Calculated properties

Cu1 O2 Tl1 (space group P-4m2) was studied in BEEF-vdW, where its bulk modulus B_0 equals 69 GPa. palmierite-type Sr3V2O8 ((0001) plane strained biaxially by +3%) was studied in DFT-HSE06, where its calculated min. direct gap equals 5.499 eV, its strain energy E_s equals 9.189 meV atom⁻¹ and its ⟨σ_∥⟩ (tension positive) equals 3.536 GPa. Measurements on unstrained Sr3V2O8 (R-3m) find an optical gap of 3.75 eV (powder, diffuse reflectance edge). Within DFT-r2SCAN, C8H16N2O8S2 (space group P-1) (P = 6 GPa) is found to have a calculated min. direct gap of 3.274 eV. Cr1 N5 Nb3 Ti1 (space group Imm2) was studied in DFT-HSE06, where its net magnetization equals 0.27 μB/atom. Within r2SCAN+D3(BJ), C26H12Br4GaS14 (space group P21/m) (under biaxial strain of +1.6% in the (001) plane, other dimensions fixed) is found to have a mean NN distance of 1.425 Å, a distance from bromine to the closest atom in its first coordination shell of 2.334 Å and a largest Br–ligand distance in the first coordination shell of 2.346 Å. Within PET-OMat-S (machine-learned potential), Co1 Ni4 Pd6 Pt1 (space group Amm2) is found to have a volume per atom of 13.6 Å3/atom. Ba1 K1 P1 (space group F-43m) was studied in DFT-r2SCAN, where its calculated min. direct gap equals 1.573 eV. Within PET-OMat-S+D3(BJ) (machine-learned potential), LaBiH2I4 (space group C2/m) (remark: without LO-TO splitting) is found to have a highest optical phonon frequency at Γ of 911 1/cm. Within SevenNet-l3i5 (machine-learned potential), double perovskite Sr2AlTaO6 (space group Fm-3m) (uniaxial ε_[110] = +2%, ε_⊥ = 0) is found to have a strain energy E_s of 4.605 meV atom⁻¹ and a longitudinal stress in uniaxial tension (+) or compression (−) of 5.958 GPa. Within HSE06+D3(BJ), C28H22O2S4 (space group P21/c) (P = 2 GPa) (remark: without LO-TO splitting) is found to have a highest optical phonon frequency at Γ of 3284 1/cm. Within optB88-vdW, Nb1 O8 Ti2 V1 (space group Cmm2) (cell parameters taken from VHf2NbO8) is found to have a net magnetization of 0.17 μB/atom. Rh1 Ti1 (space group Pmma) was studied in DFT-r2SCAN, where its bulk modulus B_0 equals 203 GPa. Within DFT-PBEsol, Be2 S2 Se1 Zn1 (space group C222) is found to have a softest optical mode frequency at q = 0 (negative if unstable) of 75.26 1/cm, an orientationally averaged electronic relative permittivity ε_r,∞ of 7.882 and a n_avg (long-wavelength limit, mean over directions) of 2.807. Within EV93, Ag1 Fe8 (space group I4/mmm) ((001) plane strained biaxially by -3.6%) is found to have a net magnetization of 2.26 μB/atom. Within DFT-PBEsol, Ag3CuS2 (space group I41/a) (-0.8% biaxial strain in the (001) plane) (remark: doubtful) is found to have a k (589 nm) of 1.453. Within HSEsol+SOC, Ba3 C1 (space group Cmme) is found to have a calculated bandgap energy of 0.00 eV.